## Ti$_3$PbB [Pm$\bar{3}$m, cubic]
optB88-vdW results
volume per atom: 16.4 Å³ per atom

## In$_4$PAsSb$_2$ [R3m, rhombohedral], P = 1 GPa
DFT-LDA results
volume per atom: 29.4 Å³ per atom

## ordered AlAs$_{0.6}$Sb$_{0.4}$ [Imm2, orthorhombic]
TM results
volume per atom: 25.0 Å³ per atom

## InAl4SbAs4 [Imm2], at 6 GPa
r²SCAN results
volume per atom: 23.2 Å³ per atom

## rock-salt LaSe [Fm-3m]
GGA-PBEsol results
volume per atom: 27.3 Å³ per atom
observed: volume = 27.60 Å³/atom (diffraction)

## B$_6$P$_2$AsSb$_3$ [P3m1, trigonal], -0.8% (10$\bar{1}$0) biaxial strain
PET-MAD-S 1.6 (machine-learned potential) results
volume per atom: 15.0 Å³ per atom

## Sr2AgMg [Amm2]
HSE results
volume per atom: 36.3 Å³ per atom

## ordered CdS$_{0.75}$Te$_{0.25}$ [Cm, monoclinic], ε_[100] = -1.5%, uniaxial
HSE results
volume per atom: 27.6 Å³ per atom